Calculated properties

With DFT-r2SCAN, we obtain for As2EuO7Rb (space group P1) a computed VBM–CBM gap of 0.72 eV. With DFT-r2SCAN, we obtain for Y2NiMn5O12 (space group Immm) a formation energy from the elements of -2.40 eV atom⁻¹. Calculations on As2O3 (space group P21/c) with DFT-PBE yield a volume of 19.9 A^3/atom. Experiment gives As2O3 (Fd-3m) a volume of 16.97 Å³/atom (295 K, diffraction). With r2SCAN+rVV10, we obtain for Ba3PdSe5 (space group P21/m) a volume of 30.9 A^3/atom. With DFT-r2SCAN, we obtain for GeNi2Sc (space group P63/mmc) a formation energy from the elements of -0.64 eV atom⁻¹. Calculations on BiIO2Ra (space group Cmcm) with r2SCANh yield a computed VBM–CBM gap of 3.94 eV. With DFT-HSE06, we obtain for BKSe3 (space group Cc) a computed minimum direct band gap of 2.49 eV. With r2SCAN+rVV10, we obtain for Br2OTl4 (space group I4/mmm) a magnetization M of 0.00 μB per atom. With DFT-HSE06, we obtain for LiTl4GaO4 (space group I-4) a computed VBM–CBM gap of 2.21 eV. With DFT-r2SCAN, we obtain for Ba5Cd2O2Sb4 (space group C2/m) a formation energy from the elements of -1.54 eV atom⁻¹. Calculations on KMgNaTe2 (space group C2/m) with DFT-PBE yield a volumetric mass density of 3.21 g/cm3, a decomposition energy (negative if stable) of 7 meV atom⁻¹ and a cohesive energy Ec of 2.63 eV atom⁻¹. With r2SCAN+rVV10, we obtain for Al2ClF5 (space group Cmcm) a shear modulus G of 22 GPa and an E of 53 GPa. Calculations on Cr5Te8Tl (space group C2/m) with r2SCAN+rVV10 yield a formation energy from the elements of -0.44 eV atom⁻¹. With DFT-r2SCAN, we obtain for Co3Y (space group R-3m) a magnetization M of 1.01 μB per atom. When Co3Y (R-3m) is measured, the net moment is 0.45 μB/atom (by vibrating-sample magnetometry, on a powder). With PBE0, we obtain for BeCO3 (space group Pna21) a magnetization M of 0.00 μB per atom. With DFT-HSE06, we obtain for Ba4F14Xe (space group I4) a computed VBM–CBM gap of 4.23 eV.